Calculated properties

According to hybrid DFT (HSE06), Pd6In (R-3) has a density of states within about 0.2 eV of the Fermi level of 0.597 states/eV per atom.

Experiment gives Si (Fd-3m) a volume of 20.02 Å³/atom (diffraction). According to vdW-DF2, Si (C2/m) has a volume of 23.1 Å³/atom.

In experiments on CoSi2 (Fm-3m), the Young's modulus is 160 GPa, the C11 is 225 GPa (single crystal, 298 K, ultrasonic) and the C12 is 138 GPa (single crystal, 298 K, ultrasonic). At the DFT (LDA) level, fluorite-type CoSi2 (Fm-3m) shows a density of states within about 0.2 eV of the Fermi level of 0.334 states/eV per atom, a mean Fermi velocity of 7.682 10⁵ m/s, a shear modulus (Hill average) of 78.15 GPa, a Young's modulus (Hill average) of 207.7 GPa, an elastic constant C11 of 275.7 GPa and an elastic constant C12 of 165.3 GPa.

According to DFT (PBEsol), Ir3Co (I4/mmm) (remark: doubtful) has a magnetocrystalline anisotropy (positive for an easy axis) of -0.453 meV/atom and a magnetocrystalline anisotropy per volume (positive for an easy axis) of -5.497 MJ/m³.

According to hybrid DFT (HSE06), Cd3Mg3S4Se2 (C2/m) has a calculated smallest direct gap of 2.007 eV.

According to GFN1-xTB (tight binding), B4P3As (R3m) has an elastic constant C44 of 121.3 GPa, a Poisson's ratio (Hill average) of 0.175, a Vickers hardness (empirical estimate) of 20.18 GPa, a longitudinal speed of sound in a polycrystal of 9.734 km/s, a transverse speed of sound in a polycrystal of 6.110 km/s and an elastic Debye temperature of 869.2 K.

According to PET-OMat-S (machine-learned potential), Zr3Ni2Si3Ge (Cm) has a volume of 15.8 Å³/atom.

According to optPBE-vdW, MoRu3NiSi7 (Pmm2) has a density of states within about 0.4 eV of the Fermi level of 0.485 states/eV per atom.

According to DFT (PBEsol), Na2LiGaF6 (Fm-3m) has a density of 3.454 g/cm³, a mean distance to the nearest neighbour of 2.059 Å, a lattice constant a of 7.692 Å and a mean distance from the Na site to its 12 nearest neighbours of 2.720 Å.

According to hybrid DFT (HSE06), LiFeBr2I2 (C2) has a volume of 39.3 Å³/atom.

At the hybrid DFT (HSE06) level, Sr3Y2MoO9 (P-3m1) shows a density of 5.094 g/cm³, a mean distance to the nearest neighbour of 2.160 Å, a lattice constant a of 5.962 Å, a lattice constant c of 7.208 Å and a mean distance from the Sr site to its 12 nearest neighbours of 2.983 Å.

According to MACE-MPA-0 (machine-learned potential), NbCo3Al2 (P4/mmm) has a formation energy of -0.43 eV/atom.

In experiments on NaNbO3 (Pbcm), the formation enthalpy is -1315.9 kJ/mol, or -2.7277 eV/atom (298 K). According to WC, NaNbO3 (P4mm) has a formation energy of -2.58 eV/atom.

According to rVV10, C23H25NO4 (P-1) (at 2 GPa) (remark: doubtful: the cell isn't fully relaxed) has a lowest optical phonon at the zone centre (negative if imaginary) of -26.43 cm⁻¹.

At the SevenNet-0 (machine-learned potential) level, SrBi2O6 (P-31m) shows a formation energy of -1.42 eV/atom.

Experimentally, unstrained CdSnAs2 (I-42d) has a band gap of 0.26 eV. According to hybrid DFT (HSE06), CdSnAs2 (Ama2) (-0.75% biaxial strain in the (001) plane) (remark: doubtful) has a calculated smallest direct gap of 0.251 eV.

According to hybrid DFT (HSE06), ZrMn6GaSn5 (P-6m2) has a volume of 19.5 Å³/atom.

At the HSE06+D3(BJ) level, Pt3S3Se2Te (P3m1) (remark: doubtful: it includes the strain energy of another functional's geometry) shows a formation energy of 0.07 eV/atom.

According to r²SCAN+rVV10, HgSnS (Cmcm) (at 1.5 GPa) has a volume of 25.1 Å³/atom.

At the DFT (r2SCAN) level, Ta3NbO6 (P-1) (+2.4% uniaxial strain along [100], other dimensions held) shows a hole mass (harmonic mean over directions) of 1.281 m_e, an energy relative to the unstrained cell of 6.636 meV/atom and a uniaxial stress, positive in tension of 6.648 GPa.

According to r²SCAN+D3(BJ), C10H8N2S2 (P21/c) has a hole mass (harmonic mean over directions) of 1.254 m_e.

At the SevenNet-0 (machine-learned potential) level, NaCrHfTe4 (Cm) shows a shear modulus (Hill average) of 8.33 GPa, a Young's modulus (Hill average) of 21.93 GPa, a Poisson's ratio (Hill average) of 0.316, a longitudinal speed of sound in a polycrystal of 2.319 km/s, a transverse speed of sound in a polycrystal of 1.203 km/s and an elastic Debye temperature of 127.0 K.

According to DFT (PBEsol), BeP2 (P21/c) has a calculated band gap of 0.88 eV.

According to BEEF-vdW, SmZn5 (P6/mmm) has a net magnetic moment of 0.98 μB/atom.